Simulation summary

TiCuAg₂ intermetallic [P4/nmm]
functional: r²SCAN
rigidity modulus: 35 GPa
tensile modulus: 96 GPa

Mg2CoGe6 [Cmce]
functional: r²SCAN
volume: 18.0 Å³ per atom

Ca₁₆HgTi₁₅O₄₈ (calcium mercury titanium oxide) [P1̄]
functional: r2SCANh
calculated band gap: 1.55 eV

C₄NTi₃W₂ (011) surface [Pmma]
functional: RPBE
DFT (RPBE) adsorption energy for N*: -0.65 eV

Al₂CuO₁₂Si₄ [P1̄]
functional: r2SCAN+U+rVV10
remark: the magnetic order is undecided
highest magnetic moment on any atom: 0.69 μ_B
J_s: 0.06 T
energy by which FM order is favored over the best competing order: 0.0 meV per magnetic atom

Ni₂CuGe₃ (nickel copper germanide) [Cmmm]
functional: r²SCAN
D_calc: 7.66 g/cm^3
decomposition energy (negative if stable): 137 meV per atom
cohesive energy (E_coh): 4.18 eV atom⁻¹
N(E_F): 0.55 per eV per atom

Ca₃F₂N₂Sr [Pmmn]
functional: HSE
calculated band gap: 2.73 eV

LiSn2N3 [Cmc21]
functional: r²SCAN
volume: 14.1 Å³ per atom

Ni₂Cu₃Al₃ intermetallic [Pn3̄m]
functional: r²SCAN
formation enthalpy: -0.36 eV atom⁻¹

AsBrLa₄Sc₄Se₁₀ [P1]
functional: r²SCAN
magnetic moment: 0.00 μB per atom

L12 Ag₃In
functional: r²SCAN
rigidity modulus: 19 GPa
tensile modulus: 53 GPa
lab value: Ag3In (alloy, P63/mmc): Young's modulus 82.3 GPa (303 K, nanoindentation)

Cu2SiO3 [P-3]
functional: r²SCAN
D_calc: 2.82 g/cm^3
decomposition energy (negative if stable): 152 meV per atom
cohesive energy (E_coh): 5.11 eV atom⁻¹

Zr₈ZnAl₅ intermetallic [Cmmm]
functional: r²SCAN
rigidity modulus: 84 GPa
tensile modulus: 201 GPa

Cs2SnTe4 [Pnma]
functional: PBEsol, with faces that a learned potential relaxed and DFT didn't
5 nm particle formation energy from slabs optimized with a machine learning potential rather than DFT: -0.530 eV atom⁻¹

BaO₇Si₃ [Ama2]
functional: r²SCAN
magnetic moment: 0.00 μB per atom

Ti₅Ta intermetallic [P6/mmm]
functional: GGA-PBEsol
magnetic moment: 0.00 μB per atom

AgCuS₄SiZn (010) surface [Pc]
functional: the study of adsorption in HSE06+D4 (starting from r2SCAN's structures)
E_ads of CO (HSE06+D4): -0.72 eV

Bi₂MgS₄ (bismuth magnesium sulfide) [Fd3̄m], (210) surface
functional: r²SCAN
γ_surf: 0.40 J/m2

TlV₃O₈ (thallium vanadium oxide) [P2₁/m], (100) surface
functional: band alignment in G0W0 (on r2SCAN's bands)
ionisation energy of the most stable surface (G₀W₀): 7.62 eV
electron affinity from one-shot GW: 4.41 eV

TaRh4In3 [Pmmn]
functional: GGA-PBEsol
magnetic moment: 0.00 μB per atom

C₂OSr₂ [Pnma]
functional: r²SCAN
D_calc: 3.93 g/cm^3
decomposition energy (negative if stable): 154 meV per atom
cohesive energy (E_coh): 5.46 eV atom⁻¹

LiLa2RuO6 [P21/c]
functional: HSE
magnetic moment: 0.00 μB per atom

CuCoVO₄ (copper cobalt vanadium oxide) [Cmcm]
functional: r2SCAN+U
bulk modulus B_0: 139 GPa

B₂LaLuO₆ [P1̄]
functional: r²SCAN
rigidity modulus: 87 GPa
tensile modulus: 222 GPa

Ca12Al14O33 [I-4], (211) surface
functional: r²SCAN
γ_surf: 1.11 J/m2

Na₅NdO₄ (sodium neodymium oxide) [Immm]
functional: r²SCAN
bulk modulus B_0: 59 GPa

Mg2Be6Te3Se5 [P1]
functional: r2SCAN+rVV10
formation enthalpy: -0.84 eV atom⁻¹

Na2Mg5HfTa4Ru4 [P4mm]
functional: r²SCAN
D_calc: 7.78 g/cm^3
decomposition energy (negative if stable): 47 meV per atom
cohesive energy (E_coh): 4.89 eV atom⁻¹
N(E_F): 0.43 per eV per atom

CaMg5MnO8 [Immm]
functional: HSE
magnetic moment: 0.00 μB per atom

ScTaMnCo₃ intermetallic [R3m], (112̄0) surface
functional: r²SCAN
γ_surf: 2.35 J/m2

LaO [P-3m1]
functional: r2SCAN+rVV10
calculated band gap: 0.00 eV
lab value: LaO (NaCl type, Fm-3m): band gap 0 eV (metallic, no gap)

AsLiMg₇O₃₂V₁₅ [Cm]
functional: HSE
D_calc: 4.28 g/cm^3
decomposition energy (negative if stable): 30 meV per atom